Calculations on fcc Cu with AM05 yield a volume of 11.4 Å³/atom. As measured, it has a volume of 11.81 Å³/atom (diffraction).

With r2SCAN, we obtain for Rb₂ScGaBr₆ (space group R3̄, no. 148) (remark: doubtful) a hole mass (harmonic mean over directions) of 0.834 m_e.

Calculations on LiHg2BSe4 (space group I-4) (+1.5% biaxial strain in the (001) plane) with r2SCAN yield a lowest optical phonon at the zone centre (negative if imaginary) of 27.82 cm⁻¹.

With HSE06, we obtain for Ag2CdSnSe3S (space group Pm) (remark: doubtful: this method may have relaxed the cell to another structure than the given one) a theoretical band gap of 0.17 eV.

Calculations on LaSeO₃F (space group P1̄, no. 2) with r2SCAN+D4 (remark: doubtful: it includes the strain energy of another functional's geometry) yield a formation energy of -2.57 eV/atom.

With HSE06, we obtain for CaCu₄P₂ (space group R3̄m, no. 166) a density of states within about 0.2 eV of the Fermi level of 0.107 states/eV per atom.

Calculations on Mg₃Mn₃Se₄Te₂ (space group P3m1, no. 156) (on the lattice of Mg3Zn3Se4Te2) with mTASK yield a largest spin moment on one atom of 4.615 μB.

Calculations on W2GaC (space group P63/mmc) (at 3 GPa) with HSE06 yield a density of states within about 0.2 eV of the Fermi level of 0.410 states/eV per atom.

With HSEsol, we obtain for V₄NiZn (space group P4/mmm, no. 123) a density of states within about 0.4 eV of the Fermi level of 0.608 states/eV per atom.

Calculations on Al₂B₆N₅P₃ (space group P3m1, no. 156) (-4.5% biaxial strain in the (0001) plane) with r2SCAN yield an energy relative to the unstrained cell of 67.76 meV/atom and a mean in-plane stress, positive in tension of -26.36 GPa.

Calculations on Cs2BaMnBr6 (space group P-3m1) with SCAN+rVV10 yield a net magnetic moment of 0.50 μB/atom.

With r2SCAN, we obtain for Ba₄SrAu₂S₄O₄ (space group Immm, no. 71) (remark: doubtful) a mean electronic relative permittivity of 5.074 and a long-wavelength refractive index (mean over directions) of 2.252.

Calculations on KTlI₂ (space group R3m, no. 160) with LDA yield a volume of 40.1 Å³/atom.

Calculations on face-centered cubic Au (-1.5% uniaxial strain along [001]) with r2SCAN (remark: doubtful: the k-mesh, or the interpolation on it, may be too coarse) yield a volume of 17.5 Å³/atom. When unstrained Au (Fm-3m) is measured, the volume is 16.96 Å³/atom (diffraction).

With M06, we obtain for InPO₄ (space group Cmmm, no. 65) (+3.6% shear strain between [010] and [100]) a theoretical band gap of 3.64 eV. As measured, unstrained InPO4 (Cmcm) has a band gap of 3.8 eV.

With HSE06, we obtain for KRbIn₂As₂O (space group Cm, no. 8) a theoretical smallest direct gap of 1.467 eV.

With optB88-vdW, we obtain for BiSbTe5 (space group Cm) (-3% uniaxial strain along [010]) a theoretical band gap of 0.47 eV.

Calculations on ZnAsP (space group I2₁2₁2₁, no. 24) with HISS+SOC yield a theoretical band gap of 1.60 eV.

Calculations on Fe₂Pd (space group Fd3̄m, no. 227) with r2SCAN (remark: without LO-TO splitting) yield a highest zone-center phonon frequency of 420 cm-1.

With DD-PBE0, we obtain for RbLiCdS₂ (space group I4̄m2, no. 119) a theoretical band gap of 3.48 eV.

Calculations on BaAuSi2P3 (space group P21/m) with MS0 yield a volume of 23.6 Å³/atom.

Calculations on ZrTi₅Te₄ (space group Cmmm, no. 65) with r2SCAN+D3(BJ) yield a density of 6.287 g/cm³, a mean distance to the nearest neighbour of 2.810 Å, a lattice constant a of 4.989 Å, a lattice constant b of 17.85 Å, a lattice constant c of 4.988 Å and a mean distance from Zr to its 10 nearest neighbours of 2.970 Å.

With HSE06, we obtain for NbRh₇ (space group Fm3̄m, no. 225) a theoretical band gap of 0.00 eV.

With PBEsol, we obtain for Cs₂AgIrCl₆ (space group Fm3̄m, no. 225) a shear modulus (Hill average) of 13.96 GPa, a Young's modulus (Hill average) of 37.24 GPa, an elastic constant C11 of 55.16 GPa, an elastic constant C12 of 28.29 GPa and an elastic constant C44 of 14.33 GPa.